Simulation summary

With PBE0@PBE, we obtain for monoclinic S₇SeW₄ [Pm, #6] (ε_[010] = +0.5%, uniaxial) a computed electronic band gap of 1.98 eV.

Calculations on tetragonal Ba₈H₂OSb₄ [I4/mmm, #139] (ε_biax = -2.4% in the (001) plane) with DFT (PBEsol) yield a computed electronic band gap of 0.41 eV.

Calculations on trigonal S₂Se₂TaTi [P3m1, #156] with AM05 yield a computed electronic band gap of 0.00 eV.

Calculations on monoclinic Sb₂Se₃ [P2₁/m, #11] with r2SCAN meta-GGA yield a computed electronic band gap of 0.30 eV. In experiments on Sb2Se3 (phase not stated), the band gap is 1.2 eV (direct, approximate).

With DFT (PBE), we obtain for a 2D sheet of SeSn (in-plane ε_xx = ε_yy = +1.5%) a computed electronic band gap of 1.20 eV.

With HSE06@PBE, we obtain for vacancy-ordered layered perovskite Bi₂Br₉Cs₃ (+4.5% uniaxial deformation along [11̄00], cell otherwise fixed) a computed electronic band gap of 3.16 eV. Measurements on unstrained Bi2Br9Cs3 (layered vacancy-ordered perovskite, P-3m1) find an optical gap of 2.46 eV (powder, UV-vis reflectance).

With DFT-LDA, we obtain for TiAl3-type Ga₃Ta ((001) biaxial strain, ε_∥ = +2%, ε_⊥ = 0) a computed electronic band gap of 0.00 eV.

With HSE06 hybrid DFT, we obtain for a 2D sheet of MoSeTe₃W a computed electronic band gap of 1.63 eV.